NiSiS [Pca2$_{1}$, no. 29] was studied in DFT-r2SCAN, where its formation enthalpy equals -0.47 eV atom⁻¹.

Within PBEsol+D3(BJ), NpS [Pm-3m] is found to have a formation enthalpy of -0.93 eV atom⁻¹.

ScTa$_{5}$ [P$\bar{6}$2m, no. 189] (1 GPa) was studied in r2SCAN+SOC, where its atomic volume equals 19.0 Å3/atom.

Within DFT-PBEsol, SrLaFe$_{2}$O$_{5}$ [P4/mmm, no. 123] (remark: without LO-TO splitting) is found to have a highest phonon wavenumber at q = 0 (without LO–TO splitting) of 549 1/cm.

Within r2SCAN+SOC, Sc$_{5}$P$_{4}$S [I4/mmm, no. 139] is found to have a calculated band-gap energy of 0.00 eV.

Within TPSS, cobalt monoboride [Pnma, no. 62] (+1.5% (100) biaxial strain) is found to have a reflectivity at 589 nm of 60.53 %, a refractive index at a wavelength of 589 nm of 2.853, an imaginary refractive index (589 nm) of 3.750, a refractive index at a wavelength of 193 nm of 2.075 and an imaginary refractive index (193 nm) of 1.977.

Hf$_{4}$Fe$_{4}$Cu$_{2}$Rh$_{2}$AlIn$_{3}$ [Fmm2, no. 42] (-1% (001) biaxial strain) was studied in DFT-HSE06, where its net magnetic moment μ equals 0.33 Bohr magnetons per atom.

Within PET-MAD-S 1.6 (machine-learned potential), Ta$_{2}$Au$_{3}$ [I4/mmm, no. 139] (remark: without LO-TO splitting) is found to have a highest phonon wavenumber at q = 0 (without LO–TO splitting) of 159 1/cm.

AuNiS2 [P2/c] was studied in DFT-r2SCAN, where its min. optical phonon freq. at Γ (imag. as negative) equals 45.27 1/cm.

Within SevenNet-0 (machine-learned potential), CuSi [P6$_{3}$/mmc, no. 194] is found to have a formation enthalpy of 0.27 eV atom⁻¹.

Within DFT-r2SCAN, MgSiAsP [P1, no. 1] (P1-ordered, unlike-pair fraction 58%) is found to have an atomic volume of 22.0 Å3/atom.

Within DFT-PBEsol, Pd$_{5}$NiGe$_{4}$ [Pm, no. 6] is found to have a crystallographic density D$_{x}$ of 9.656 g/cm^3, a mean nearest-neighbour (NN) spacing of 2.436 Å, a length of lattice vector a of 6.608 Å, a unit cell dimension b of 3.137 Å, a lattice constant c of 7.312 Å and a lattice parameter β (conventional cell) of 90.92 degrees.

Cr$_{5}$Ir [P4/mmm, no. 123] was studied in DFT-r2SCAN (remark: doubtful), where its near-Fermi-level density of states (DOS, window half-width ≈ 0.2 eV) equals 0.543 states/eV per atom, its degree of spin polarisation around E$_{F}$ equals 59.27 % and its maximum site-projected spin moment equals 2.002 Bohr magnetons.

HfVO$_{4}$ [C2/m, no. 12] was studied in MS2, where its maximum site-projected spin moment equals 0.992 Bohr magnetons.

Ni$_{5}$PbGe [P4/mmm, no. 123] (keeping the Pt$_{5}$PbGe lattice) was studied in DFT-PBEsol, where its calculated band-gap energy equals 0.00 eV.

Cd$_{3}$Y$_{3}$AgCuZn [P$\bar{6}$, no. 174] was studied in PET-OMat-S (machine-learned potential), where its formation enthalpy equals -0.35 eV atom⁻¹.

YGeTaO$_{6}$ [P312, no. 149] was studied in DFT-r2SCAN (remark: doubtful), where its hole eff. mass (directional harmonic avg.) equals 2.172 m_e.

Within PET-OMat-S (machine-learned potential), HfTaV$_{2}$O$_{8}$ [C2/m, no. 12] is found to have a min. optical phonon freq. at Γ (imag. as negative) of -1057 1/cm.

NaAu$_{3}$GeTe$_{4}$ [P$\bar{4}$3m, no. 215] was studied in DFT (LDA) (remark: doubtful), where its near-Fermi-level density of states (DOS, window half-width ≈ 0.2 eV) equals 1.026 states/eV per atom.

Ta$_{2}$TiSiC$_{4}$ [P3m1, no. 156] (-1% (10$\bar{1}$0) biaxial strain) was studied in DFT-PBEsol, where its near-Fermi-level density of states (DOS, window half-width ≈ 0.2 eV) equals 0.428 states/eV per atom, its E$_{strain}$ equals 2.039 meV/atom and its mean in-plane normal stress in the tension-positive convention equals -2.754 GPa.

C$_{5}$H$_{4}$F$_{2}$OS$_{2}$ [C2/c, no. 15] was studied in RS-DDH, where its calculated band-gap energy equals 6.34 eV.

LaInHgS3 [Cmcm] was studied in DFT-PBEsol, where its formation enthalpy equals -0.98 eV atom⁻¹.

Within DFT-r2SCAN, Pd6Si [P4/mmm] is found to have a length of lattice vector a of 3.914 Å, a lattice constant c of 6.890 Å, a crystallographic density D$_{x}$ of 10.49 g/cm^3, a mean nearest-neighbour (NN) spacing of 2.515 Å, a minimum first-shell distance around Pd of 2.414 Å and a maximum distance from Pd to its first-shell neighbors of 2.820 Å.

CdZnSSe [P63mc] was studied in DFT-HSE06, where its atomic volume equals 24.3 Å3/atom.

6H-ZnS [P63mc] (+1% biaxial strain in the (10-10) plane) was studied in vdW-DF, where its atomic volume equals 21.9 Å3/atom. Experiment gives unstrained ZnS (8-layer polytype, P63mc) a volume of 19.71 Å³/atom (diffraction).

LaYAsSb [R3m, no. 160] was studied in optB88-vdW, where its near-Fermi-level density of states (DOS, window half-width ≈ 0.2 eV) equals 0.139 states/eV per atom.

magnesium tin nitride [Cm, no. 8] was studied in DD-r2SCANH, where its calculated band-gap energy equals 1.83 eV. In the lab, MgSnN2 (alloy, Fm-3m) shows a band gap of 2.3 eV.

Within PET-OMat-S (machine-learned potential), NiTeO [P4/nmm, no. 129] (remark: doubtful: it relaxed to a cell whose proportions differ from the given one's by over 8%) is found to have an atomic volume of 19.2 Å3/atom.

Within MS-PBEl, Ta$_{3}$WS$_{6}$ [R3, no. 146] (+0.8% uniaxial strain parallel to [11$\bar{2}$0]) is found to have a near-Fermi-level density of states (DOS, window half-width ≈ 0.2 eV) of 0.529 states/eV per atom.

Within DFT-r2SCAN, Mg3Pb3Se5Te [P3m1] is found to have an electron effective mass m* of 0.81 m_e.

NiAu2 [C2/m] (at 8 GPa) was studied in DFT-HSE06, where its net magnetic moment μ equals 0.30 Bohr magnetons per atom.

Within DFT-r2SCAN, Gd$_{2}$CrO$_{6}$ [I$\bar{4}$2m, no. 121] is found to have an atomic volume of 14.1 Å3/atom.